{"compound": "orthorhombic Na2BeF4 (disodium tetrafluoroberyllate)", "space_group": "Cmcm", "method": "r2SCAN", "formation enthalpy [eV atom⁻¹]": -3.24}
{"compound": "monoclinic ordered Sn0.5Ge0.5O2", "space_group": "P2/c", "method": "r2SCAN", "formation enthalpy [eV atom⁻¹]": -1.81}
{"compound": "Sc3Ga4O10", "space_group": "R-3m", "method": "r2SCAN", "formation enthalpy [eV atom⁻¹]": -2.74}
{"compound": "Tl4PbBi3", "space_group": "P3m1", "method": "r2SCAN", "formation enthalpy [eV atom⁻¹]": -0.02}
{"compound": "tetragonal MgSc2O4", "space_group": "I-42d", "system": "nonmagnetic calculation", "method": "r2SCAN+U", "formation enthalpy [eV atom⁻¹]": -3.55}
{"compound": "cubic La3In2Ga3O12", "space_group": "Ia-3d", "method": "r2SCAN", "formation enthalpy [eV atom⁻¹]": -2.71}
{"compound": "tetragonal Na4Li2GeSbS2", "space_group": "I4/mmm", "method": "vdW-DF3-opt2", "formation enthalpy [eV atom⁻¹]": -0.78}
{"compound": "cubic Co2MnGe", "space_group": "Fm-3m", "method": "r2SCAN", "formation enthalpy [eV atom⁻¹]": -0.27, "lab value": "formation enthalpy -127 kJ/mol, or -0.328 eV per atom (give or take 0.031, at 298 K, by direct synthesis calorimetry)"}
{"compound": "monoclinic MgPdCu2AgBi", "space_group": "Cm", "method": "r2SCAN", "formation enthalpy [eV atom⁻¹]": -0.09}
{"compound": "Ba3CaMg5Bi6", "space_group": "P31m", "method": "r2SCAN", "formation enthalpy [eV atom⁻¹]": -0.85}
{"compound": "In2Ti5O12", "space_group": "C2/m", "method": "r2SCAN", "formation enthalpy [eV atom⁻¹]": -2.88}
{"compound": "trigonal ScAsS", "space_group": "P3m1", "method": "r2SCAN", "formation enthalpy [eV atom⁻¹]": -1.49}
{"compound": "tetragonal Bi2Ti2O7 (bismuth pyrotitanate)", "space_group": "I-42d", "method": "r2SCAN", "formation enthalpy [eV atom⁻¹]": -2.41}
{"compound": "trigonal Sm2O2(O2)", "space_group": "P-3m1", "method": "r2SCAN", "formation enthalpy [eV atom⁻¹]": -3.03}
{"compound": "cubic Ac2Nb2O7", "space_group": "Fd-3m", "method": "r2SCAN", "formation enthalpy [eV atom⁻¹]": -3.21}
{"compound": "Ag4Mn3O8", "space_group": "R-3m", "method": "r2SCAN+U", "formation enthalpy [eV atom⁻¹]": -1.17}
{"compound": "orthorhombic ThOsSb3", "space_group": "Pbcm", "method": "r2SCAN", "formation enthalpy [eV atom⁻¹]": -0.49}
{"compound": "TiNb2SbTe6", "space_group": "Fmm2", "method": "r2SCAN", "formation enthalpy [eV atom⁻¹]": -0.53}
{"compound": "AuRhO2", "space_group": "R-3m", "method": "r2SCAN", "formation enthalpy [eV atom⁻¹]": -0.67}
{"compound": "trigonal ZnSi3As2", "space_group": "P-3m1", "method": "r2SCAN+rVV10", "formation enthalpy [eV atom⁻¹]": -0.03}
{"compound": "trigonal Si(SO4)2", "space_group": "P-3", "method": "optB86b-vdW", "formation enthalpy [eV atom⁻¹]": -1.60}
{"compound": "trigonal Zr2Nb", "space_group": "P-3m1", "method": "r2SCAN", "formation enthalpy [eV atom⁻¹]": 0.12}
{"compound": "cubic Nb3Sb2Te5", "space_group": "I-43m", "system": "nonmagnetic calculation", "method": "r2SCAN+rVV10", "formation enthalpy [eV atom⁻¹]": -0.50}
{"compound": "rhombohedral Ba6Sr3Pb3Cu6Sn6Sb2S32", "space_group": "R3", "method": "HSE06", "formation enthalpy [eV atom⁻¹]": -1.04}
{"compound": "rhombohedral HfTa3O6", "space_group": "R-3", "method": "r2SCAN", "formation enthalpy [eV atom⁻¹]": -2.88}
{"compound": "ZrWRe2N6", "space_group": "Cmcm", "method": "r2SCAN", "formation enthalpy [eV atom⁻¹]": -0.76}
{"compound": "tetragonal VMo4GeB2", "space_group": "I4/mcm", "method": "r2SCAN", "formation enthalpy [eV atom⁻¹]": -0.46}
{"compound": "rhombohedral YScN2", "space_group": "R-3m", "method": "r2SCAN", "formation enthalpy [eV atom⁻¹]": -2.01}
{"compound": "cubic Ti4Fe5Sb4", "space_group": "P-43m", "method": "r2SCAN", "formation enthalpy [eV atom⁻¹]": -0.28}
{"compound": "Ni5Ge4O13", "space_group": "C2", "method": "r2SCAN+U", "formation enthalpy [eV atom⁻¹]": -1.57}
{"compound": "rhombohedral ZnSiO3 (zinc metasilicate)", "space_group": "R3c", "method": "r2SCAN", "formation enthalpy [eV atom⁻¹]": -2.27, "lab value": "ZnSiO3 (phase not stated): formation enthalpy -1262 kJ/mol"}
{"compound": "PtAl2V2Te7", "space_group": "R3m", "method": "r2SCAN+D4", "formation enthalpy [eV atom⁻¹]": -0.53}